With rev-vdW-DF2, we obtain for orthorhombic PtSi in Pnma (at 12 GPa) a volume of 14 Å³ per atom. Experiment gives PtSi (Pnma) at ambient pressure a volume of 14.95 Å³/atom (diffraction).
Calculations on BaPbHf2O6 in Pmm2 with DFT (PBEsol) yield a volume of 14 Å³ per atom.
With DFT (PBEsol), we obtain for KAuO2 in Cmcm a volume of 19 Å³ per atom. In the lab, KAuO2 (Pmmm) shows a volume of 15.75 Å³/atom (diffraction).
Calculations on B2 AgZn with PET-OMat-S (machine-learned potential) yield a volume of 16 Å³ per atom. Experiment gives it a volume of 15.72 Å³/atom (diffraction).
With DFT-LDA, we obtain for Mg2CeCu9 in P63/mmc a volume of 14 Å³ per atom.
Calculations on Ag2CuSn in Pmn21 (at 8 GPa) with DFT (PBE) yield a volume of 17 Å³ per atom.
With rev-vdW-DF2, we obtain for Ga2SbBr in P-6m2 a volume of 30 Å³ per atom.
With optB86b-vdW, we obtain for zinc-blende CuBr (+2% uniaxial strain along [111]) a volume of 23 Å³ per atom. Experiment gives unstrained CuBr (F-43m) a volume of 23.03 Å³/atom (diffraction).
With DFT (PBEsol), we obtain for CdZnSiO4 in Imma a volume of 11 Å³ per atom.
With PBE+D3(BJ), we obtain for Sb3B5N8 in P3m1 a volume of 12 Å³ per atom.
With DFT-LDA, we obtain for SiGe2N4 in P21/m a volume of 11 Å³ per atom.
Calculations on CaMn2Se3 in P-3m1 with DFT (PBEsol) (remark: not the ground state) yield a volume of 21 Å³ per atom.
Calculations on HfSiC2 in P63mc with SevenNet-l3i5 (machine-learned potential) yield a volume of 14 Å³ per atom.
Calculations on CdScS2Cl in P2/m with MACE-MPA-0 (machine-learned potential) yield a volume of 25 Å³ per atom.
Calculations on MgFBr in P63/mmc (+2.4% uniaxial strain along [1-100]) with optB88-vdW yield a volume of 24 Å³ per atom.
Calculations on rock-salt GeSe in Fm-3m (at 3 GPa) with PW91 yield a volume of 22 Å³ per atom. When GeSe (Pnma) at ambient pressure is measured, the volume is 22.91 Å³/atom (diffraction).
With PET-MAD-S 1.6 (machine-learned potential), we obtain for Mo3CrCN3 in Pm (at 6 GPa) a volume of 9 Å³ per atom.
Calculations on Sr2CaTi3O9 in Cmmm (-2% uniaxial strain along [010]) with rigid-ion Morse (force field) yield a volume of 12 Å³ per atom.
With PET-OMAD-S (machine-learned potential), we obtain for B13Ge2 in R-3m a volume of 9 Å³ per atom.
With BLYP, we obtain for purple plague (Al2Au) a volume of 20 Å³ per atom. In experiments on it, the volume is 18.00 Å³/atom (diffraction).
Calculations on SnGe7Si4 in Cm (-0.75% biaxial strain in the (010) plane) with PET-OMat-S (machine-learned potential) yield a volume of 23 Å³ per atom.
Calculations on Ti6AlSb in P-6m2 (at 7.5 GPa) with CHGNet 0.3.0 (machine-learned potential) yield a volume of 16 Å³ per atom.
Calculations on alpha-GeTe in R3m (+2% biaxial strain in the (0001) plane) with DFT (PBE) yield a volume of 29 Å³ per atom. Measurements on unstrained GeTe (Fm-3m) find a volume of 26.81 Å³/atom (diffraction).
Calculations on ScBiAl2O6 in I-42m (at 2.5 GPa) with SevenNet-0 (machine-learned potential) yield a volume of 10 Å³ per atom.
Calculations on SC16 GaAs in Pa-3 (+3% biaxial strain in the (111) plane) with GFN1-xTB (tight binding) yield a volume of 23 Å³ per atom. Experiment gives unstrained GaAs (F-43m) a volume of 22.59 Å³/atom (diffraction).
With SCAN, we obtain for B1 ScSb a volume of 25 Å³ per atom. In the lab, ScSb (Fm-3m) shows a volume of 25.05 Å³/atom (diffraction).
With DFT (r2SCAN), we obtain for BaCaHf2O6 in I-42m a volume of 14 Å³ per atom.
With DFT (PBE), we obtain for Ta2Nb3N5 in P-6m2 (-1.5% biaxial strain in the (0001) plane) a volume of 11 Å³ per atom.
Calculations on Sn2GeSi in Pm (-1% uniaxial strain along [001]) with DFT (PBEsol) yield a volume of 28 Å³ per atom.
With EAM (force field), we obtain for TiCoCu2 in P4mm (remark: doubtful: it relaxed to a cell whose proportions differ from the given one's by over 8%) a volume of 13 Å³ per atom.
Calculations on AlN in Fm-3m (+0.8% biaxial strain in the (111) plane) with MEAM (force field) yield a volume of 9 Å³ per atom. In the lab, unstrained AlN (P63mc) shows a volume of 10.43 Å³/atom (diffraction).
Calculations on B2NP in P-6m2 (at 6 GPa) with PBE+D3 yield a volume of 11 Å³ per atom.